Heusler MnRu2Si (space group Fm-3m)
functional: DFT (PBEsol)
remark: not the ground state
net spin moment: 0.8 μ_B/atom

NbFe2Al (space group Fm-3m), on the lattice of VFe2Al
functional: WC
net spin moment: 0.0 μ_B/atom

As2Co2La (space group I4/mmm), (001) biaxial strain, ε = +1.5%
functional: DFT-LDA
net spin moment: 0.3 μ_B/atom
measured: unstrained As2Co2La (I4/mmm): saturation moment per atom = 0.2 μB (single crystal, 2 K, magnetization against field)

F6NiPt (space group R-3)
functional: LDA+U
net spin moment: 0.2 μ_B/atom
measured: saturation moment per atom = 0.136 μB (LiSbF6 type, 4.2 K, magnetization vs 1/H)

Cs2H6InTi (space group Fm-3m)
functional: r2SCAN meta-GGA
net spin moment: 0.1 μ_B/atom

FeHgO4Pd2 (space group C2/m)
functional: DFT-LDA
net spin moment: 0.2 μ_B/atom

TiCrO4 (space group Pmn21), +1.5% shear strain between [010] and [001]
functional: r2SCAN meta-GGA
net spin moment: 0.3 μ_B/atom

FeNbS4 (space group P-6m2), (0001) biaxial strain, ε = +4.5%
functional: rev-vdW-DF2
net spin moment: 0.3 μ_B/atom

AlB2Ga2Ni4 (space group P4/mmm)
functional: DFT (PBE)
net spin moment: 0.0 μ_B/atom

LiNbO3-type MnO3Sn, (0001) biaxial strain, ε = +2%
functional: DFT (PBEsol)
net spin moment: 0.0 μ_B/atom

O4TiV (space group Cmmm)
functional: optB88-vdW
net spin moment: 0.2 μ_B/atom

CoLi2Mn3O8 (space group R3m)
functional: DFT (PBEsol)
net spin moment: 0.4 μ_B/atom

Fe4Zr2Ti2Ge7 (space group Fmm2)
functional: DFT (PBE)
net spin moment: 0.2 μ_B/atom

CrHfN3Zr (space group P3m1)
functional: r2SCAN meta-GGA
net spin moment: 0.0 μ_B/atom

Co3Nb2Pt3 (space group P-4m2)
functional: DFT (PBEsol)
net spin moment: 0.1 μ_B/atom

FeO3Ti (space group R3c)
functional: revTPSS
net spin moment: 0.8 μ_B/atom

Fe3O4 (space group F-43m)
functional: DFT (PBEsol)
net spin moment: 1.2 μ_B/atom
measured: Fe3O4 (magnetite): saturation moment per atom = 0.586 μB (extrapolated to 0 K)

GdGe4In2Rh4 (space group I-42m)
functional: PBE+U
net spin moment: 0.0 μ_B/atom

Fe2CoNi (space group Pmmm), +2% biaxial strain in the (001) plane, other dimensions held
functional: DFT-LDA
remark: doubtful
net spin moment: 1.3 μ_B/atom

FFeLi8O5 (space group P6_3)
functional: PBE+U
net spin moment: 0.0 μ_B/atom

Na2S4TiW (space group P3m1), at a pressure of 1 GPa
functional: DFT (PBEsol)
net spin moment: 0.1 μ_B/atom

CrN4Nb3 (space group C2/m)
functional: DFT (PBE)
remark: not the ground state
net spin moment: 0.3 μ_B/atom

cubic perovskite RbMnF3 (space group Pm-3m), +3% uniaxial strain along [110], other dimensions held
functional: DFT-LDA
net spin moment: 0.0 μ_B/atom

BMn4O7 (space group P6_3)
functional: PBE+U
net spin moment: 1.4 μ_B/atom

Fe3NiN (space group Pm-3m), +0.75% uniaxial strain along [110]
functional: DFT-LDA
net spin moment: 1.2 μ_B/atom
measured: unstrained Fe3NiN (Pm-3m): saturation moment per atom = 1.44 μB

Nd2O6VZn (space group P4/mmm)
functional: HSEsol
net spin moment: 0.7 μ_B/atom

FeNiB2 (space group I-4m2), +3.6% biaxial strain in the (100) plane
functional: DFT-LDA
net spin moment: 0.3 μ_B/atom

Co2Fe (space group P-6m2), (0001) biaxial strain, ε = +2.4%
functional: DFT (PBEsol)
remark: doubtful
net spin moment: 1.8 μ_B/atom

NbO4Ti (space group P4/mmm), under uniaxial strain of +1.6% in the [001] direction
functional: DFT-LDA
net spin moment: 0.2 μ_B/atom

CPbSnTi (space group P3m1)
functional: DFT (PBEsol)
remark: doubtful
net spin moment: 0.2 μ_B/atom

NbO4V (space group Pmn2_1), under uniaxial strain of +2.25% in the [010] direction
functional: DFT (PBEsol)
net spin moment: 0.3 μ_B/atom

AlMn2Nb (space group Fm-3m), (001) biaxial strain, ε = -0.5%
functional: DFT (PBEsol)
net spin moment: 0.5 μ_B/atom